{"formula": "RuIrGa₂", "sg": "#123", "case": "on the lattice of RuNiGa2", "xc": "LDA", "mean distance to the nearest neighbour [Å]": 2.513, "mean distance from the Ir site to its 14 nearest neighbours [Å]": 2.707}
{"formula": "niobium arsenide (NbAs)", "sg": "#194", "xc": "r²SCAN", "volume [Å³/atom]": 17.9, "expt.": "NbAs (I41md): volume 17.39 Å³/atom (diffraction)"}
{"formula": "Sn₅Si₇", "sg": "#8", "xc": "GFN1-xTB (tight binding)", "volume [Å³/atom]": 26.0}
{"formula": "wurtzite indium(III) phosphide", "case": "+1.5% uniaxial strain along [0001]", "xc": "revPBE", "mean electron mass [m_e]": 0.03, "expt.": "InP (P63mc): electron mass 0.078 m_e (nanostructure, along c, magneto-photoluminescence up to 29 T)"}
{"formula": "BaFeO₃", "sg": "#221", "case": "+1.5% shear strain between [001] and [110]", "xc": "LDA", "net moment [μB/atom]": 0.69, "expt.": "unstrained BaFeO3 (cubic perovskite, Pm-3m): saturation moment per atom 0.7 μB (powder, in a saturating field, magnetisation)"}
{"formula": "MnCoNi₂", "sg": "#47", "case": "+1% uniaxial strain along [100]", "xc": "PBEsol", "lattice constant a [Å]": 2.486, "lattice constant b [Å]": 3.486, "lattice constant c [Å]": 4.944, "density [g/cm³]": 8.962, "mean distance to the nearest neighbour [Å]": 2.443, "shortest distance from Co to its first shell of neighbours [Å]": 2.459}
{"formula": "Y2Se3", "sg": "Pnma", "xc": "rev-vdW-DF2", "volume [Å³/atom]": 24.2}
{"formula": "ferroelectric orthorhombic zirconium dioxide", "xc": "rigid-ion Morse (force field)", "volume [Å³/atom]": 11.4, "expt.": "volume 11.28 Å³/atom (diffraction)"}
{"formula": "ordered Hf₀.₅Ti₀.₅O₂", "sg": "#7", "xc": "PBEsol", "hole mass (harmonic mean over directions) [m_e]": 1.152}
{"formula": "Bi₂In₄SeTe₈", "sg": "#8", "xc": "PET-OMat-S+D3(BJ) (machine-learned potential)", "energy of formation [eV/atom]": -0.25}
{"formula": "B2 TiRu", "xc": "PBE", "density [g/cm³]": 8.445, "mean distance to the nearest neighbour [Å]": 2.669, "lattice constant a [Å]": 3.082, "mean distance from the Ti site to its 8 nearest neighbours [Å]": 2.669, "expt.": "a = 3.06 Å (CsCl type)"}
{"formula": "VSi₂C₃", "sg": "#156", "case": "on the lattice of MoSi2C3", "xc": "PBE", "mean distance to the nearest neighbour [Å]": 1.922, "mean distance from the V site to its 4 nearest neighbours [Å]": 1.983}
{"formula": "CdSn₅S₆", "sg": "#6", "xc": "r²SCAN+rVV10", "lattice constant a [Å]": 5.955, "lattice constant b [Å]": 3.999, "lattice constant c [Å]": 12.08, "density [g/cm³]": 5.253, "mean distance to the nearest neighbour [Å]": 2.618, "β of the conventional cell [°]": 99.27}
{"formula": "manganese(II) selenide (MnSe)", "sg": "#166", "case": "at 6 GPa", "xc": "BLYP", "net moment [μB/atom]": 0.00}
{"formula": "iron(III) tantalate (FeTaO₄)", "sg": "#65", "xc": "LAK", "remark": "not the ground state; doubtful: it includes the strain energy of another functional's geometry", "energy of formation [eV/atom]": -2.63}
{"formula": "Ba₂ZrTiO₆", "sg": "#225", "case": "-1.5% uniaxial strain along [110]", "xc": "rigid-ion Morse (force field)", "energy relative to the unstrained cell [meV/atom]": 2.353, "uniaxial stress, positive in tension [GPa]": -3.706}
{"formula": "MgCdCoO₃", "sg": "#156", "xc": "MACE-MPA-0 (machine-learned potential)", "shear modulus (Hill average) [GPa]": 26.99, "Young's modulus (Hill average) [GPa]": 74.61, "elastic constant C11 [GPa]": 144.8, "elastic constant C12 [GPa]": 82.31, "elastic constant C13 [GPa]": 84.24, "elastic constant C33 [GPa]": 161.5}
{"formula": "A15 Ti₃Hg", "sg": "#223", "xc": "LAK", "energy of formation [eV/atom]": 0.10}
{"formula": "ordered Cd₀.₃₇₅Zn₀.₆₂₅S", "sg": "#156", "xc": "PET-MAD-S 1.6 (machine-learned potential)", "bulk modulus [GPa]": 67}
{"formula": "ZnSiN2", "sg": "R3m", "xc": "PBEsol+D3(BJ)", "calculated smallest direct gap [eV]": 0.852}
{"formula": "Zr₃Ge₃N₈", "sg": "#44", "case": "+1% uniaxial strain along [001]", "xc": "PBE", "mean electron mass [m_e]": 0.26}
{"formula": "2H-CuInO2", "sg": "P63/mmc", "xc": "PBE0", "calculated smallest direct gap [eV]": 3.436}
{"formula": "6H-silicon carbide", "sg": "#186", "xc": "PBEsol", "lowest optical phonon at the zone centre (negative if imaginary) [cm⁻¹]": 139.5, "mean electronic relative permittivity": 7.167, "long-wavelength refractive index (mean over directions)": 2.677, "birefringence (extraordinary less ordinary index)": 0.048, "expt.": "electronic permittivity 6.52 (6H), refractive index 2.77 (6H), size of the birefringence 0.043 (6-layer polytype, at 589 nm, Thibault's sodium-light value)"}
{"formula": "α-quartz SiO2", "sg": "P3121", "xc": "r²SCAN", "density [g/cm³]": 2.630, "mean distance to the nearest neighbour [Å]": 1.613, "lattice constant a [Å]": 4.923, "lattice constant c [Å]": 5.421, "shortest distance from Si to another atom [Å]": 1.613, "expt.": "density 2.6 g/cm³ (quartz, citrine variety), a = 4.913, c = 5.404 Å (quartz (low, below 573 C))"}
{"formula": "LaBiFe₂O₆", "sg": "#155", "xc": "r²SCAN", "density of states within about 0.2 eV of the Fermi level [states/eV per atom]": 0.337, "spin polarisation near the Fermi level [%]": -35.07, "largest spin moment on one atom [μB]": 3.745}
{"formula": "Mo2Se3Te", "sg": "P3m1", "case": "-1.2% biaxial strain in the (0001) plane", "xc": "PBE+D2", "hole mass (harmonic mean over directions) [m_e]": 1.303}
{"formula": "ZrSnS₄", "case": "two-dimensional crystal, -1% biaxial strain in its plane", "xc": "PBE", "ionization energy [eV]": 6.52}
{"formula": "HfZrTiN₃", "sg": "#156", "case": "-1.2% biaxial strain in the (0001) plane", "xc": "PBEsol", "density of states within about 0.2 eV of the Fermi level [states/eV per atom]": 0.333, "energy relative to the unstrained cell [meV/atom]": 4.662, "mean in-plane stress, positive in tension [GPa]": -5.790}
{"formula": "Hf2Nb2MoC5", "sg": "R-3m", "xc": "PBE", "density of states within about 0.2 eV of the Fermi level [states/eV per atom]": 0.326}
{"formula": "CoTi", "sg": "#166", "xc": "revPBE", "remark": "doubtful: it includes the strain energy of another functional's geometry", "energy relative to the CsCl type structure [meV/atom]": 322.0}
{"formula": "fluorite magnesium fluoride", "xc": "r²SCAN", "volume [Å³/atom]": 9.9, "expt.": "MgF2 (P42/mnm): volume 10.73 Å³/atom (diffraction)"}
{"formula": "GeGa₂Te₄", "case": "two-dimensional crystal, on the lattice of GeSb2Te4", "xc": "PBEsol", "work function [eV]": 5.16}